Calculated properties

[GGA-PBEsol] HfTi3O8 in Cm: electron effective mass = 0.68 m_0
[GGA-PBE] tetragonal O3SrTi: electron effective mass = 0.61 m_0; vs observed: electron mass 1.5 m_e (single crystal, quantum oscillations)
[mBJ] SbPbPO6 in P312: electron effective mass = 0.47 m_0
[GGA-PBEsol] ScTaO4 in P-4m2, at 2.5 GPa (remark: doubtful): electron effective mass = 0.64 m_0
[r²SCAN] Cd3HgSe6Zn2 in Cm, on the lattice of Cd3HgZn2S6: electron effective mass = 0.11 m_0
[GGA-PBE] SnSiO4 in C2: electron effective mass = 0.66 m_0
[rSCAN] Hf2O8ScTa in I-4, +3% biaxial strain in the (001) plane, other dimensions held: electron effective mass = 1.79 m_0
[GLLB-SC] WSeTe, sheet (remark: doubtful: the result may have an error that comes from the set-up or the analysis): electron effective mass = 0.42 m_0
[GGA-PBEsol] ordered Cd0.5Zn0.5S in Pm: electron effective mass = 0.14 m_0
[GGA-PBE] InAlN2 in R3m, -0.8% uniaxial strain along [0001]: electron effective mass = 0.11 m_0
[GGA-PBEsol] Y2GeO5 in C2/c, -1.2% biaxial strain in the (100) plane: electron effective mass = 0.46 m_0
[TPSS] AlGa5N6 in R3: electron effective mass = 0.18 m_0
[SCAN] AlBi2O6Sc in R3, +3% biaxial strain in the (0001) plane, other dimensions held: electron effective mass = 0.52 m_0
[optB88-vdW] Bi2GeSb2Te7 in P3m1, -2.4% biaxial strain in the (0001) plane, other dimensions held: electron effective mass = 0.13 m_0
[PBE+D3(BJ)] Al8SSe3Te4 in P3m1, on the lattice of Ga8Te4Se3S: electron effective mass = 0.50 m_0
[LDA] sinoite (N2OSi2), +1% uniaxial strain along [100]: electron effective mass = 0.62 m_0